* BaNaAlF₆ (P312), under 1.5 GPa: GGA-PBEsol volume 14.9 Å³ per atom [measured: BaNaAlF6 (Pna21) at ambient pressure: volume = 13.93 Å³/atom (diffraction)]
* ScAgGa (P6̄2m): BEEF-vdW density of states within about 0.2 eV of the Fermi level 0.607 states/eV per atom